Computed values

With DFT (r2SCAN), we obtain for AlB2-type chromium diboride (space group P6/mmm, no. 191) (remark: not the ground state) a density of states within about 0.2 eV of the Fermi energy of 0.413 states/eV per atom, an average Fermi velocity of 3.786 10⁵ m/s, a spin polarization ratio near the Fermi energy of 57.56 % and a largest atomic spin magnetic moment of 1.982 Bohr magnetons. When it is measured, the ordered moment is 0.5 μB (hexagonal C32 (AlB2-type), single crystal, for Cr, neutron scattering).
Calculations on β-Li2TiO3 (space group C2/c) (+2% biaxial strain in the (100) plane) with WC yield a calculated band gap of 3.09 eV.
With DFT (r2SCAN), we obtain for Pb5Ge11 (space group P3m1, no. 156) an a of 4.283 angstrom, a cell length c of 28.47 angstrom, a calculated density of 6.737 g/cm^3, an average nearest-neighbor distance ⟨d_NN⟩ of 2.585 angstrom, a distance from lead to the closest atom in its first coordination shell of 2.676 angstrom and a d_max from Pb to its first coordination shell of 2.750 angstrom.
With DFT (r2SCAN), we obtain for TlAlTe2 (space group I4/mcm, no. 140) a mean atomic volume of 32.0 A^3/atom.
With DFT (PBE), we obtain for HfZrSi2 (space group Cmmm) (on the lattice of HfTiSi2) an average nearest-neighbor distance ⟨d_NN⟩ of 2.674 angstrom and an average distance from the Zr site to its 12 nearest neighbors of 2.867 angstrom.
Calculations on AsGaSe2Te (space group R3m, no. 160) with optB88-vdW (remark: doubtful: it includes the strain energy of another functional's geometry) yield a formation enthalpy of -0.15 eV atom⁻¹.
Calculations on LiScTe4 (space group P21/c, no. 14) with DFT (PBEsol) yield an a of 6.922 angstrom, a b of 6.970 angstrom, a cell length c of 6.956 angstrom, a calculated density of 5.564 g/cm^3, an average nearest-neighbor distance ⟨d_NN⟩ of 2.818 angstrom and a conventional unit-cell parameter β of 90.39 degrees.
With MACE-MPA-0+D3(BJ) (machine-learned potential), we obtain for Mg4AlNbO8 (space group I-4, no. 82) (+1.12% shear strain between [001] and [100]) a ΔE vs. the undeformed cell of 0.233 meV atom⁻¹ and a shear stress τ of 0.520 GPa.
With PET-OMat-S (machine-learned potential), we obtain for InAl7N8 (space group Pm) a mean atomic volume of 11.2 A^3/atom.
With DFT (r2SCAN), we obtain for Cs3CuF5 (space group P4/mbm, no. 127) (+3% uniaxial strain along [110], other dimensions held) a total magnetic moment per atom of 0.11 Bohr magnetons per atom.
Calculations on HgPbTe2 (space group P4/mmm, no. 123) with PBE+D3(BJ) yield a density of states within about 0.2 eV of the Fermi energy of 0.355 states/eV per atom and an average Fermi velocity of 5.798 10⁵ m/s.
Calculations on ordered Hg0.5Zn0.5S (space group P63mc, no. 186) with PET-OMAD-S+D3(BJ) (machine-learned potential) yield a mean atomic volume of 21.4 A^3/atom.
Calculations on a two-dimensional crystal of BiSbSe3 (+2.4% biaxial strain in its plane) with DFT (r2SCAN) (remark: doubtful) yield a m_h* (harmonic average over directions) of 0.982 m_0.
Calculations on InGa2AlAs4 (space group Cm, no. 8) with DFT (r2SCAN) yield a mean atomic volume of 24.2 A^3/atom.
Calculations on Sr2HfRuO6 (space group P4/mcc, no. 124) (-1.2% biaxial strain in the (001) plane) with DFT (PBE) yield an a of 5.615 angstrom, a cell length c of 8.219 angstrom, a calculated density of 7.059 g/cm^3, an average nearest-neighbor distance ⟨d_NN⟩ of 2.133 angstrom, a distance from ruthenium to the closest atom in its first coordination shell of 1.988 angstrom and a d_max from Ru to its first coordination shell of 2.055 angstrom.
Calculations on wurtzite silicon carbide with DFT (r2SCAN) yield a calculated band gap of 2.69 eV. As measured, it has a band gap of 3.2 eV (2H).